At the DFT-PBEsol level, Sr2PbTiO6 [P4/mmm] shows a cell volume per atom of 13.4 Å³ per atom.
According to DFT-PBE, Mn4LaRbAs4 [C2/m] (+2.25% shear strain between [010] and [001]) (remark: doubtful) has a density of states within about 0.2 eV of the Fermi energy of 0.227 states/eV per atom.
At the PBE+rVV10L level, Co7Ti4Ge6 [Im-3m] (on the lattice of Zr4Co7Ge6) shows a density of states within about 0.4 eV of the Fermi energy of 0.798 states/eV per atom.
At the DFT-PBE level, silicon carbide [P63/mmc] (remark: doubtful: it includes the strain energy of another functional's geometry) shows a relative total energy (P3m1 phase taken as zero) of 787.2 meV atom⁻¹.
According to PBE+D3(BJ), Nb2W2S5TeSe2 [Pm] (+1.12% shear strain between [010] and [100]) has a density of states within about 0.4 eV of the Fermi energy of 0.340 states/eV per atom, an elastic strain energy of 0.515 meV atom⁻¹ and a shear stress τ of 0.735 GPa.
According to rev-vdW-DF2, TaBiSr2O6 [Pmm2] has a cell volume per atom of 16.8 Å³ per atom.
According to MACE-MPA-0+D3(BJ) (machine-learned potential), a 2D sheet of molybdenum diselenide (+0.5% biaxial strain in its plane) (remark: without LO-TO splitting) has an ω_max(Γ) of 337 cm^-1.
According to DFT-PBE, Bi2AlSc [R3m] has a theoretical energy gap of 0.36 eV.
At the PBE+rVV10L level, 1T-HfSe2 [P-3m1] shows a cell volume per atom of 25.4 Å³ per atom.
At the DFT-PBEsol level, ZnCdS2 [P-4m2] (-4.5% biaxial strain in the (001) plane, other dimensions held) shows a theoretical energy gap of 1.41 eV.
According to WC, PdPtNi2Si4 [Pm] has a density of states within about 0.2 eV of the Fermi energy of 0.264 states/eV per atom.
At the DFT-PBEsol level, Au2Ti [I4/mmm] (+1.6% biaxial strain in the (001) plane, other dimensions held) shows a magnetic moment of 0.10 μ_B/atom.
At the AM05 level, Co11Ti5 [P4mm] shows a density of states within about 0.4 eV of the Fermi energy of 1.221 states/eV per atom, a spin polarization near E_F of -22.45 % and a maximum site-projected spin moment of 0.880 μ_B.
At the SevenNet-0 (machine-learned potential) level, In6Se7 [P21/m] (-2% uniaxial strain along [100]) shows an elastic strain energy of 1.248 meV atom⁻¹ and an axial stress under uniaxial loading (tensile positive) of -0.719 GPa.
At the DFT-PBEsol level, Zr3Si3N8 [Pm] (remark: doubtful) shows a CBM effective mass of 0.81 m_e.
According to DFT-HSE06, Hg2SnSeTe2 [P-3m1] has a theoretical energy gap of 0.00 eV.
At the MACE-MPA-0 (machine-learned potential) level, NbZrSrKO6 [P4/nmm] shows a formation energy from the elements of -2.97 eV atom⁻¹.
At the rVV10 level, AlGaIn4P6 [Cm] (+3% uniaxial strain along [100], other dimensions held) shows a CBM effective mass of 0.07 m_e.
According to PBE+D3(BJ), ZrTaS3Te [P3m1] (at 0.5 GPa) has a cell volume per atom of 21.6 Å³ per atom.
At the PBE+D3(BJ) level, In3Sb2As [P3m1] (remark: doubtful) shows a modulus of rigidity (Hill average) of 20.55 GPa, a Young's modulus (Voigt–Reuss–Hill average) of 53.40 GPa, an elastic modulus C11 of 76.33 GPa, an elastic modulus C12 of 30.54 GPa, an elastic modulus C13 of 25.71 GPa and an elastic modulus C33 of 82.74 GPa.
At the WC level, a sheet of GeSc2Te4 (+2.4% uniaxial strain along a shortest lattice vector, other dimensions held) shows a theoretical lowest direct band-gap energy E_dir of 1.099 eV.
According to DFT-PBE, zinc metasilicate [R32] (+1% biaxial strain in the (0001) plane) has a lattice parameter a of 5.020 Å, a lattice parameter c of 12.83 Å, a density of 5.032 g/cc, a ⟨d_NN⟩ of 1.861 Å, a shortest center-to-vertex distance in the Si coordination polyhedron of 1.810 Å and a distance from silicon to the furthest atom in its first coordination sphere of 1.867 Å. When unstrained ZnSiO3 (ilmenite, R-3) is measured, the density is 5.253 g/cm³ (X-ray density, powder X-ray diffraction).
At the MACE-MPA-0 (machine-learned potential) level, Ru2LaKO6 [I-42m] (-0.75% biaxial strain in the (001) plane) shows an elastic strain energy of 0.800 meV atom⁻¹ and a mean in-plane stress (negative in compression) of -1.367 GPa.
At the PBE+D3(BJ) level, SnWS3Se [P3m1] shows a formation energy from the elements of -0.42 eV atom⁻¹.
According to MACE-MPA-0 (machine-learned potential), manganese selenide [I-4m2] (+2% biaxial strain in the (110) plane) (remark: doubtful) has a largest normal-mode wavenumber at the simulation cell's Brillouin-zone center of 181.5 cm^-1, an elastic strain energy of 2.763 meV atom⁻¹ and a mean in-plane stress (negative in compression) of 0.830 GPa.
According to DFT-PBE, ZrCu [Cm] has a shortest center-to-vertex distance in the Zr coordination polyhedron of 2.712 Å and a distance from zirconium to the furthest atom in its first coordination sphere of 3.312 Å.
According to PET-OMat-S (machine-learned potential), Fe5B2P [I4/mcm] (+4.5% biaxial strain in the (001) plane) has a cell volume per atom of 9.9 Å³ per atom. When unstrained Fe5B2P (I4/mcm) is measured, the volume is 9.70 Å³/atom (diffraction).
At the DFT-PBEsol level, layered lithium chromium oxide [R-3m] (remark: not the ground state) shows a maximum site-projected spin moment of 2.805 μ_B. As measured, LiCrO2 (R-3m) has an ordered moment of 2.68 μB (for Cr, give or take 0.13).
According to DFT-PBE, PtMo3 [Pm-3m] has a Poisson's ratio ν_H in the Hill approximation of 0.310, a v_L (polycrystal) of 5.730 km s⁻¹, a polycrystalline shear wave velocity of 3.009 km s⁻¹ and a Debye temperature from elastic constants of 399.8 K.
At the DFT (LDA) level, FeInO3 [P63/mmc] (+1.8% shear strain between [0001] and [11-20]) shows a density of states within about 0.2 eV of the Fermi energy of 0.655 states/eV per atom, a spin polarization near E_F of -83.84 %, a maximum site-projected spin moment of 2.198 μ_B, an elastic strain energy of 1.020 meV atom⁻¹ and a shear stress τ of 1.675 GPa.
At the DFT-PBEsol level, BiSbSe4 [Cmcm] shows a wavenumber of the lowest-lying optical phonon at the Brillouin zone centre (negative if imaginary) of -55.91 cm^-1.
At the DFT (LDA) level, AlGa5Sb6 [P31m] (remark: without LO-TO splitting) shows an ω_max(Γ) of 311 cm^-1.